1. BaCrF6 (R-3m): DFT-PBEsol lowest optical phonon at the zone centre (negative if imaginary) 15.27 cm⁻¹
2. PbFCl-type lanthanum fluorosulfide: PBEsol+D3(BJ) volume 18.0 Å³ per atom [measured: volume 18.96 Å³/atom (diffraction)]
3. Ti₃AgN (P6₃/mmc): PET-OMat-S (machine-learned potential) shear modulus (Hill average) 56.34 GPa, Young's modulus (Hill average) 148.2 GPa, elastic constant C11 229.5 GPa, elastic constant C12 87.59 GPa, elastic constant C13 78.45 GPa, elastic constant C33 259.0 GPa
4. MgHg2ZnS4 (I-42m): DFT-HSE06 lowest optical phonon at the zone centre (negative if imaginary) 37.04 cm⁻¹